First-principles data

Calculations on Ag₂HgSiSe₄ in Pmn2₁ with HSE06 yield a theoretical band gap of 1.01 eV. With r2SCAN, we obtain for Y₂Ir₁₂Si₇ in P3̄ a theoretical band gap of 0.00 eV. With r2SCAN+U, we obtain for LiNi₂H₃P₄O₁₄ in Cc a theoretical band gap of 4.49 eV. Calculations on Cs₃Mg₂F₇ in I4/mmm with HSE06 yield a theoretical band gap of 8.60 eV. Calculations on CuCd2InSe4 in Cm with HSE06 yield a theoretical band gap of 0.66 eV. Measurements on CuCd2InSe4 (alloy, F-43m) find a band gap of 1.05 eV. With HSE06, we obtain for Tl₂BaO₂ in R3̄m a theoretical band gap of 2.24 eV. Calculations on CaInI3 in Cmcm with HSE06 yield a theoretical band gap of 3.52 eV. With HSE06, we obtain for Zn2Al2S5 in P21 a theoretical band gap of 4.31 eV. With r2SCAN, we obtain for Na₂S₄O₆·2H₂O in C2 a theoretical band gap of 3.99 eV. Calculations on In5As3S3 in Pmm2 with HSE06 yield a theoretical band gap of 1.00 eV. With HSE06, we obtain for Rb3TlF6 in I4/mmm a theoretical band gap of 4.93 eV. Calculations on Ni₃Rh₄ in I4/mmm with r2SCAN yield a theoretical band gap of 0.00 eV. Calculations on Ag₂Al₂Te₃S in C2 with HSE06+D3 yield a theoretical band gap of 2.25 eV. With LDA, we obtain for PrTiGe in P4/nmm (remark: 4f levels left out) a theoretical band gap of 0.00 eV. Calculations on Ca₅VO₆ in C2/m with HSE06 yield a theoretical band gap of 3.34 eV. With GW (G0W0@r2SCAN), we obtain for indium disilicate in C2/m a theoretical band gap of 5.74 eV. With HSE06, we obtain for YAlTeO₆ in P3̄1c a theoretical band gap of 5.68 eV. Calculations on beryllium molybdate in I4̄ with HSE06 yield a theoretical band gap of 5.55 eV. Calculations on KCl₅ in P1̄ with HSE06 yield a theoretical band gap of 3.18 eV. With G0W0@HSE06 with spin-orbit coupling, we obtain for spinel ZnGa2O4 in Fd-3m (start: HSE06) a theoretical band gap of 5.46 eV. Calculations on Pt₃In₂ in P6₃/mmc with r2SCAN yield a theoretical band gap of 0.00 eV. Experimentally, it has a band gap of 0 eV (a metal, no gap). Calculations on Y₃Ir₂Si₃ in Cmcm with r2SCAN yield a theoretical band gap of 0.00 eV. Calculations on BaVO₃ in P3̄m1 with r2SCAN yield a theoretical band gap of 0.11 eV. Calculations on Na₂HgTe₂ in Ibam with HSE06 yield a theoretical band gap of 1.26 eV. With G0W0 with spin-orbit coupling, we obtain for P₄O₇Se in P1̄ a theoretical band gap of 6.20 eV. Calculations on Hg₃In₂Te₆ in C2 with HSE06 yield a theoretical band gap of 0.95 eV. Measurements on Hg3In2Te6 (phase not stated) find a band gap of 0.78 eV (100 K). With HSE06, we obtain for Mg₆GeO₈ in Fm3̄m a theoretical band gap of 6.23 eV. Calculations on BaInF₅ in C2/c with r2SCAN yield a theoretical band gap of 5.37 eV. With HSE06, we obtain for Bi₃SbS₆ in P2₁/m a theoretical band gap of 2.06 eV. Calculations on KCdAs in P4/nmm with HSE06 yield a theoretical band gap of 0.89 eV. With r2SCAN, we obtain for BaSrDyBiO₆ in F4̄3m (remark: 4f levels left out) a theoretical band gap of 2.85 eV. With HSE06, we obtain for defect chalcopyrite mercury indium selenide a theoretical band gap of 1.45 eV. As measured, it has a band gap of 1.58 eV (experimental column of Table 2).